Crystal & Symmetry & System & Theory & Result & experiment \\
\hline
C6H4Br2O2Se & Pc & at 1.5 GPa & r2SCAN+D3(BJ) & lattice parameter along the a axis 3.827 angstrom; cell parameter along the b axis 10.82 angstrom; unit cell dimension c 9.535 angstrom; theoretical density 3.060 g/cm³; ⟨d$_{NN}$⟩ 1.349 angstrom; shortest O–neighbor distance in the first coordination shell 1.351 angstrom & C6H4Br2O2Se (Pc): a = 4.015, b = 11.236 Å (120 K, X-ray diffraction, on the paper's own axes) \\
Fr$_2$AsOF$_5$ & I4mm & at a pressure of 1.5 GPa & HSE & lattice parameter along the a axis 6.289 angstrom; unit cell dimension c 9.520 angstrom; theoretical density 5.574 g/cm³; ⟨d$_{NN}$⟩ 2.077 angstrom; longest As bond length in the first coordination shell 1.802 angstrom; ΔV/V$_0$ -7.766 % & - \\
AuNiS$_2$ & C2/c & - & r²SCAN & lattice parameter along the a axis 14.33 angstrom; cell parameter along the b axis 3.449 angstrom; unit cell dimension c 5.846 angstrom; theoretical density 7.740 g/cm³; ⟨d$_{NN}$⟩ 2.259 angstrom; lattice parameter β (conventional cell) 108.3 degrees & - \\
CoPt & P-3m1 & +1% biaxial strain in the (0001) plane & GGA-PBEsol & lattice parameter along the a axis 2.686 angstrom; unit cell dimension c 8.464 angstrom; theoretical density 15.95 g/cm³; ⟨d$_{NN}$⟩ 2.501 angstrom; shortest Co–neighbor distance in the first coordination shell 2.396 angstrom; longest Co bond length in the first coordination shell 2.686 angstrom & unstrained CoPt (phase not stated): density 15.74 g/cm³ (annealed, partially ordered) \\
ZrGaAl$_2$ & I4/mmm & - & r²SCAN & lattice parameter along the a axis 3.910 angstrom; unit cell dimension c 9.119 angstrom; theoretical density 5.119 g/cm³; ⟨d$_{NN}$⟩ 2.765 angstrom & - \\
Ta2WVTe8 & P3m1 & -1.6% biaxial strain in the (0001) plane & r2SCAN+rVV10 & lattice parameter along the a axis 3.578 angstrom; unit cell dimension c 28.34 angstrom; theoretical density 8.547 g/cm³; ⟨d$_{NN}$⟩ 2.747 angstrom; shortest V–neighbor distance in the first coordination shell 2.703 angstrom; longest V bond length in the first coordination shell 2.703 angstrom & - \\
IrCo4Ni3 & P3m1 & - & r²SCAN & lattice parameter along the a axis 2.544 angstrom; unit cell dimension c 16.20 angstrom; theoretical density 11.05 g/cm³; ⟨d$_{NN}$⟩ 2.471 angstrom & - \\
AuCu$_3$Sn$_4$ & P-3m1 & -0.5% uniaxial deformation along [11-20] & r²SCAN & lattice parameter along the a axis 4.203 angstrom; unit cell dimension c 10.31 angstrom; theoretical density 9.120 g/cm³; ⟨d$_{NN}$⟩ 2.620 angstrom; shortest Sn–neighbor distance in the first coordination shell 2.700 angstrom; longest Sn bond length in the first coordination shell 2.835 angstrom & - \\